Calculated properties

Formula; Space group; System; Theory; Remark; Result; experiment
MgNi2Zn; Fm-3m; same cell size and shape as MgNi2Sn; WC; -; "DOS near E_F (about ±0.2 eV) 0.652 states/eV per atom; Fermi-surface average of v_F 4.374 10⁵ m/s; maximum local spin moment 0.000 μ_B"; -
CdZnSe2; P6_3mc; -; r2SCAN; -; average volume per atom 25.6 A^3/atom; -
NaPt3B; P6/mmm; -; PBEsol; -; average volume per atom 14.6 A^3/atom; volume 14.67 Å³/atom (diffraction)
NbRu2Al; Fm-3m; -; PBE; -; bulk modulus B 232 GPa; -
MnFeCo6; Fm-3m; -; MEAM (force field); without LO-TO splitting; ω_max(Γ) 304 cm-1; -
BN; F-43m; at 3 GPa; optB88-vdW; -; average volume per atom 6.0 A^3/atom; BN (F-43m) at ambient pressure: volume 5.91 Å³/atom (diffraction)
Ti6GaSb; P-6m2; under 2.5 GPa; LDA; -; DOS near E_F (about ±0.2 eV) 1.006 states/eV per atom; -
L12 Pt3In; -; +1.6% (111) biaxial strain; PBE; -; "DOS at the Fermi level 0.863 states/eV per atom; Fermi-surface average of v_F 3.692 10⁵ m/s; energy relative to the unstrained structure 8.054 meV/atom; average in-plane stress (tensile positive) 4.597 GPa"; -
PdSn; Pnma; +1% biaxial strain in the (010) plane; RPBE; -; average volume per atom 20.8 A^3/atom; unstrained PdSn (Pnma): volume 18.74 Å³/atom (diffraction)
Cd5Se3Te2; Imm2; -; PBE; -; average volume per atom 32.2 A^3/atom; -
Ag2Cu2Al; R3m; -; rSCAN; doubtful: the k-mesh, or the interpolation on it, may be too coarse; DOS near E_F (about ±0.2 eV) 0.256 states/eV per atom; -
PtSn4; Ccce; uniaxially strained by -1.5% along [001]; PBEsol; -; average volume per atom 23.3 A^3/atom; unstrained PtSn4 (Ccce): volume 23.39 Å³/atom (diffraction)
InBPAs; Pmm2; -; PBEsol; -; average volume per atom 18.7 A^3/atom; -
Ti3Co3SiGe2; P-6; -; PBE; -; average volume per atom 13.5 A^3/atom; -
orthorhombic Cu3AsS4; -; -0.75% (001) biaxial strain; vdW-DF2; -; average volume per atom 20.8 A^3/atom; unstrained Cu3AsS4 (Pmn21): volume 18.27 Å³/atom (diffraction)
WGePbO6; P2; under 2 GPa; PBE; doubtful; electron effective mass 2.39 m₀; -
Ti2CSi; R-3m; -; PBEsol; -; "DOS near E_F (about ±0.2 eV) 0.461 states/eV per atom; Fermi-surface average of v_F 4.099 10⁵ m/s"; -
CoAuGeSi; Pmn21; -1.2% biaxial strain in the (010) plane; PBEsol; -; "longest Au–X distance (X = first-shell neighbor) 2.902 Å; perpendicular strain ε_⊥ along the (010) normal 1.394 %"; -
purple plague (AuAl2); Fm-3m; -; PET-OMat-S (machine-learned potential); -; "polycrystalline shear modulus in the Voigt-Reuss-Hill approximation 3.28 GPa; Young's modulus (Voigt–Reuss–Hill average) 9.72 GPa; single-crystal elastic constant C11 80.36 GPa; single-crystal elastic constant C12 78.44 GPa; single-crystal elastic constant C44 6.99 GPa; isotropic Poisson ratio (VRH) 0.479"; -
Co3NiCu3Hg; P-6m2; same cell size and shape as Co3NiCu3Zn; LAK; -; net spin moment 0.72 Bohr magnetons per atom; -
CsPbBr2I; Amm2; -; r2SCAN; -; enthalpy of formation -1.50 eV atom⁻¹; -
ZrTi2NbO8; P-1; -; SevenNet-0 (machine-learned potential); -; bulk modulus B 196 GPa; -
LiFePO4; I-4; -; PET-OMat-S (machine-learned potential); -; total-energy difference E − E_Pnma 64.23 meV/atom; -
CoPt3Al6; P3m1; -; SevenNet-0 (machine-learned potential); -; single-crystal elastic constant C44 29.34 GPa; -
GaRu3C; Pm-3m; same cell size and shape as ZrRu3C; PBE; -; lowest zone-center optical phonon frequency (negative if imaginary) -71.81 cm-1; -
normal spinel CoGa2O4; -; -; PBEsol; not the ground state; maximum local spin moment 2.339 μ_B; -
Hf6ZrN7; C2/m; +0.8% (001) biaxial strain; PET-OMat-S (machine-learned potential); -; "energy relative to the unstrained structure 2.149 meV/atom; average in-plane stress (tensile positive) 3.670 GPa"; -
Ir4SiGe3; R3; -; PBEsol; -; "crystal density 14.95 g cm⁻³; mean nearest-neighbour distance 2.523 Å; lattice parameter a 6.870 Å; cell length c 8.271 Å; average nearest-neighbor distance at the 13-coordinate Ir site 2.780 Å"; -
Re2CoGa; Fm-3m; -; PBE; -; net spin moment 0.29 Bohr magnetons per atom; -
TiO2; P3_221; +1.6% (0001) biaxial strain; PBEsol; -; perpendicular strain ε_⊥ along the (0001) normal -2.127 %; -
rock-salt AgF; -; -; PBEsol+SOC; -; average volume per atom 14.5 A^3/atom; volume 14.89 Å³/atom (diffraction)
ScB3N4; Pmm2; -; LDA; -; DOS near E_F (about ±0.2 eV) 0.114 states/eV per atom; -